First-principles data

Task: estimate the DFT-PBEsol result for ZrMnPt$_{2}$ (Pmmm) ((001)-plane biaxial strain: +1%, cell clamped out of plane) (remark: not the ground state).
Answer: DOS within ~0.4 eV of E$_{F}$ 0.857 states/eV per atom, largest single-site spin moment (m$_{max}$) 2.809 μ_B, strain energy 3.590 meV/atom and average in-plane normal stress (+ tensile, − compressive) 3.733 GPa

Q: What does PET-MAD-S 1.6 (machine-learned potential) give for Cs$_{2}$SnCl$_{2}$At$_{2}$ (I4/mmm)?
A: The G$_{VRH}$ is 8.40 GPa, the E$_{Hill}$ is 21.05 GPa, the elastic stiffness c11 is 29.73 GPa, the elastic stiffness c12 is 11.12 GPa, the elastic stiffness c13 is 4.17 GPa and the elastic stiffness c33 is 29.91 GPa.

Q: What does DFT (LDA) give for In$_{4}$Sb (P-3m1)?
A: The calculated band gap E$_{g}$ is 0.00 eV.

Q: What does DFT-HSE06 give for tetragonal tungsten trioxide (P4/ncc) (under uniaxial strain of -1.5% in the [001] direction) (remark: doubtful: the cell's symmetry or starting geometry may have kept it from a lower structure)?
A: The calculated lowest direct bandgap is 1.698 eV and the median ħω of optical transitions is 5.621 eV.
In experiments on unstrained WO3 (P21/c), the smallest direct gap is 3.5 eV (direct optical gap, photoelectrochemical).

Q: What does DFT-HSE06 give for manganese germanium nitride (P6$_{3}$/mmc)?
A: The transverse sound velocity v$_{t}$ of the polycrystalline aggregate is 4.832 km/s and the Debye temperature from elastic wave velocities is 723.1 K.

Q: What does DFT-r2SCAN give for Ba$_{2}$CuO$_{3}$ (Immm) (under uniaxial strain of +1.2% in the [010] direction)?
A: The DOS within ~0.2 eV of E$_{F}$ is 0.116 states/eV per atom, the strain energy is 0.783 meV/atom and the σ$_{uniaxial}$ (tensile > 0) is 1.402 GPa.

Task: estimate the HISS result for Sr$_{2}$Ni$_{2}$SnSi$_{3}$ (Cm) (under uniaxial strain of -0.75% in the [100] direction).
Answer: DOS within ~0.4 eV of E$_{F}$ 0.290 states/eV per atom, strain energy 0.408 meV/atom and σ$_{uniaxial}$ (tensile > 0) -0.906 GPa

Task: estimate the DFT-r2SCAN result for Mo6Al7 (R-3m) (-2% uniaxial strain along [0001]).
Answer: DOS within ~0.4 eV of E$_{F}$ 0.521 states/eV per atom, strain energy 6.426 meV/atom and σ$_{uniaxial}$ (tensile > 0) -6.964 GPa

Q: What does DFT-PBEsol give for Nb8Ti (I4/mmm) (-1.2% biaxial strain in the (100) plane)?
A: The DOS within ~0.2 eV of E$_{F}$ is 1.523 states/eV per atom, the strain energy is 4.021 meV/atom and the average in-plane normal stress (+ tensile, − compressive) is -3.220 GPa.

Task: estimate the DFT-HSE06 result for Pb2Zn5S4Se3 (R3m).
Answer: volume 24.8 Å^3/atom

Q: What does DFT (LDA) give for PuGa (I4/mmm) (+2.25% axial strain along [110] at fixed cross-section) (remark: doubtful: it relaxed to a cell whose proportions differ from the given one's by over 8%)?
A: The calculated band gap E$_{g}$ is 0.00 eV.

Q: What does r2SCAN+D3(BJ) give for selenium (P2$_{1}$)?
A: The calculated lowest direct bandgap is 0.686 eV.
In the lab, Se (P3221) shows a smallest direct gap of 1.95 eV (at an unstated temperature).

Task: estimate the DFT-PBEsol result for Rb$_{2}$TaBr$_{6}$ (Fm-3m).
Answer: bulk modulus K 14 GPa

Q: What does DFT-PBEsol give for BaPbZr$_{2}$O$_{6}$ (Amm2)?
A: The volume is 14.5 Å^3/atom.

Q: What does G0W0+BSE give for ZrS$_{2}$O$_{6}$ (P-3m1) (same cell size and shape as ZrSe$_{2}$O$_{6}$)?
A: The lowest direct exciton binding energy is 0.821 eV, the lowest bright exciton energy is 4.612 eV and the BSE refractive index at 589 nm is 1.938.

Task: estimate the CHGNet 0.3.0+D3(BJ) (machine-learned potential) result for copper aluminum disulfide (P1).
Answer: volume 18.0 Å^3/atom
When CuAlS2 (I-42d) is measured, the volume is 18.57 Å³/atom (diffraction).

Q: What does PET-OMAD-S (machine-learned potential) give for CaAl2Te4 (I422)?
A: The volume is 30.3 Å^3/atom.

Task: estimate the AM05 result for Fe$_{6}$BP$_{2}$ (P-62m) (spin-polarized, FM).
Answer: DOS within ~0.2 eV of E$_{F}$ 0.764 states/eV per atom, spin polarisation in the vicinity of the Fermi level -74.15 % and largest single-site spin moment (m$_{max}$) 2.156 μ_B

Task: estimate the rSCAN result for Ba₂AsBr (R3̄m, No. 166).
Answer: volume 38.9 Å^3/atom

Q: What does M06-SX give for PbSn$_{2}$Mg$_{2}$Te$_{5}$ (I4mm) (under uniaxial strain of +2% in the [110] direction)?
A: The calculated lowest direct bandgap is 1.026 eV.

Q: What does DFT-HSE06 give for Mg3Hg5S7Se (P3m1) (on the lattice of Cd3Hg5S7Se)?
A: The calculated lowest direct bandgap is 0.475 eV.

Q: What does rMGGAC give for CH$_{4}$N$_{2}$Se (P-42$_{1}$m)?
A: The calculated band gap E$_{g}$ is 4.07 eV.

Q: What does DFT-PBEsol give for BaCaAg$_{4}$Ge$_{2}$S$_{8}$ (P222)?
A: The E$_{form}$ is -0.75 eV per atom.

Task: estimate the PBEsol+DMFT result for Rh$_{7}$Co (I4/mmm).
Answer: long-time d-shell moment in the paramagnet (maximum over sites) 0.996 μ_B, max. d-shell μ$_{inst}$ 1.734 μ_B and quasiparticle mass enhancement 1.531

Task: estimate the DFT-PBEsol result for AuAlSe$_{2}$ (R-3m).
Answer: volume 22.6 Å^3/atom

Q: What does HSE06+BSE give for barium metaniobate (Pmma)?
A: The lowest direct exciton binding energy is 0.412 eV, the lowest bright exciton energy is 3.444 eV, the spectral reflectance at 589 nm is 17.46 % and the refractive index at a wavelength of 589 nm is 2.436.

Q: What does DFT-r2SCAN give for Ta2SnO6 (C2/m) (-1.6% biaxial strain in the (001) plane)?
A: The unit-cell parameter a is 9.856 Å, the lattice parameter b is 3.791 Å, the lattice constant c is 7.528 Å, the D$_{calc}$ is 7.442 g/cm3, the average nearest-neighbor distance is 1.943 Å and the smallest first-neighbour distance of tin is 2.477 Å.

Task: estimate the DFT-PBEsol result for Y$_{2}$Pd$_{2}$Co (Immm) (pressure: 15 GPa).
Answer: unit-cell parameter a 4.157 Å, lattice constant c 7.953 Å, D$_{calc}$ 8.688 g/cm3, average nearest-neighbor distance 2.574 Å and average distance from the Pd site to its 10 nearest neighbors 2.722 Å

Q: What does DFT-r2SCAN give for TiFe4Ir (F-43m) (spins parallel)?
A: The DOS within ~0.2 eV of E$_{F}$ is 0.847 states/eV per atom, the spin polarisation in the vicinity of the Fermi level is -58.54 % and the largest single-site spin moment (m$_{max}$) is 2.692 μ_B.

Q: What does DFT-PBEsol give for Fe2Si (P-62m) (at 6 GPa)?
A: The DOS within ~0.2 eV of E$_{F}$ is 0.872 states/eV per atom, the spin polarisation in the vicinity of the Fermi level is -21.51 % and the largest single-site spin moment (m$_{max}$) is 1.832 μ_B.

Q: What does B3PW91 give for CCl$_{3}$F$_{3}$Si (C2/m)?
A: The calculated band gap E$_{g}$ is 8.24 eV.

Q: What does DFT-PBEsol give for SnGe4Te5 (Cm) (+2% uniaxial strain along [100])?
A: The hole effective mass (harmonic mean over directions) is 0.128 m_e, the strain energy is 1.509 meV/atom and the σ$_{uniaxial}$ (tensile > 0) is 0.920 GPa.